compound & symmetry & case & experimental value & functional & remark & result \\
\hline
lithium chromite & C2/m & O-site N, 1 in 16 & - & GGA-PBE & - & net magnetic moment of the simulation cell (spin only) 1 μ_B; largest single-site spin moment (m_max) 2.293 μ_B \\
Sb2SeTe2 & - & neutral Sb vacancy (next to 6 Te) in a sheet, 35-atom cell & - & GGA-PBEsol & - & z_max − z_min of the atomic positions 7.259 Å; mean outward relaxation of the nearest neighbours around the defect -0.274 Å; maximum host-atom displacement Δr_max 0.482 Å \\
In3Ni2(10-10) surface & P-3m1 & 11.3 Å film & - & r²SCAN & doubtful: it includes the strain energy of another functional's geometry & E_surf 1.38 J/m^2 \\
MgPbHfTiO6 & R3m & - & - & GGA-PBEsol & doubtful: it includes the strain energy of another functional's geometry & E_f -2.59 eV/atom \\
α-quartz GeO2 & P3221 & (0001) surface, 9.5 Å film & - & PBE+D3(BJ) & - & VBM depth below vacuum 8.19 eV \\
S5SeSn3 & Cm & sheet, 2 layers & - & PET-MAD-S 1.6+D3(BJ) (machine-learned potential) & - & cleavage energy 0.31 J/m^2 \\
cobalt monoboride(001) surface & Pnma & 7.8 Å film & - & GGA-PBE & - & electron work function 5.08 eV \\
CaLiMg2 & P4/mmm & neutral B interstitial, 32-atom cell & - & GGA-PBE & - & maximum host-atom displacement Δr_max 0.075 Å \\
Cu3Pt & P2/m & - & Cu3Pt (Pm-3m): formation enthalpy = -43.19 kJ/mol (powder, direct synthesis calorimetry) & DFT-LDA & - & E_f -0.08 eV/atom \\
GeO4Sn & Pmmm & - & - & PBEsol+D3(BJ) & - & volume 11.0 Å³/atom \\
PtNiSi2 & Pmn21 & (100) surface, 6.9 Å film & - & GGA-PBEsol & doubtful: it includes the strain energy of another functional's geometry & E_surf 2.05 J/m^2 \\
CaMgO4 & P21/c & (001) surface, 5.2 Å film & - & HSE06@PBE & - & electron affinity (EA) 1.07 eV \\
Na6Sn2Zn & C2/m & - & a = 10.077, b = 5.473, c = 9.316 Å (single crystal, 293 K, single-crystal X-ray diffraction, on the paper's own axes) & r²SCAN & - & cell parameter a 10.01 Å; b 5.460 Å; unit cell dimension c 9.318 Å; cell angle beta (conventional cell) 98.14 deg \\
Ge3Si & Imm2 & (010) surface, 6.5 Å film, hydrogen-capped & - & GGA-PBEsol & - & calculated minimum direct band gap 0.830 eV \\
D023 zirconium trialuminide & - & - & formation enthalpy = -196 kJ/mol (Knudsen effusion) & SevenNet-0 (machine-learned potential) & - & E_f -0.49 eV/atom \\
HfS2SeTeZr & - & sheet & - & GGA-PBEsol & - & electron work function 5.28 eV \\
AgAuTi6 & Fm-3m & neutral Ti vacancy, 32-atom cell & - & GGA-PBE & - & DOS near E_F (about ±0.4 eV) 1.606 states/eV per atom; spin polarisation near the Fermi level -0.43 %; largest single-site spin moment (m_max) 0.583 μ_B \\
InKS2 & R-3m & - & - & r²SCAN & - & calculated band gap 2.50 eV \\
N2NbTa(100) surface & Imm2 & 7.2 Å film & - & HSE & - & electron work function 4.83 eV \\
CaSr & P4/mmm & - & - & GGA-PBE & - & mass density 2.196 g/cm^3; avg. NN distance r_NN 4.078 Å; avg. distance from Ca to its 12 NNs 4.087 Å; avg. distance from Sr to its 12 NNs 4.087 Å \\
2H-stannic sulfide & P-3m1 & sheet, 3 layers & SnS2 (P-3m1): band gap = 2.27 eV (monolayer) & r2SCAN+D3(BJ)-ATM & - & calculated band gap 1.92 eV \\
HfSiC2 & R3m & Bi substituting for Hf, under +2.25% of biaxial strain in the (0001) plane (on the ordered crystal's own axes), 1 in 7 & - & PET-OMat-S (machine-learned potential) & - & ΔE_sub 3.53 eV \\
Mo2S7SeW2 & Pm & - & - & PBE+D3(BJ) & without LO-TO splitting & ω_max(Γ) 445 1/cm \\
W3Mo2 & C2/m & (001) surface, 10.0 Å film & - & rev-vdW-DF2 & doubtful: it includes the strain energy of another functional's geometry & E_surf 3.66 J/m^2 \\
Al2GaInO6 & R3 & - & - & HSE06@PBE & - & calculated band gap 4.93 eV \\
Al12NbTiW2 & Fmmm & Al-site Hg (next to 8 Al, 1 Nb, 1 Ti and 2 W), 1 in 24 & - & DFT-LDA & doubtful: the average over energy may be far from the value at the Fermi level itself, and can even change the other way & DOS near E_F (about ±0.4 eV) 0.329 states/eV per atom \\
InGa5Te6 & Cm & sheet, 1 layer & - & PET-OMat-S+D3(BJ) (machine-learned potential) & - & cleavage energy 0.30 J/m^2 \\
GeSiSn(110) surface & C2/m & 7.9 Å film, hydrogen-capped & - & GGA-PBE & - & surface energy referenced to the bulk and molecular H2 0.420 J/m^2 \\
carbon & - & substitutional B dopant in a sheet, 1 in 32 & - & PET-OMat-S+D3(BJ) (machine-learned potential) & - & ΔE_sub 0.95 eV \\
MoRu(11-20) surface & P-6m2 & 5.5 Å film & - & GGA-PBE & - & DOS near E_F (about ±0.2 eV) 1.140 states/eV per atom \\
Hf3O8Sn & Immm & Hf-site Bi (site 1 of 2), 1 in 6 & - & GGA-PBEsol & - & ΔE_sub 8.34 eV \\
cadmium indium selenide & P-42m & - & - & GGA-PBEsol & doubtful & total (electronic + ionic) dielectric constant 11.8 \\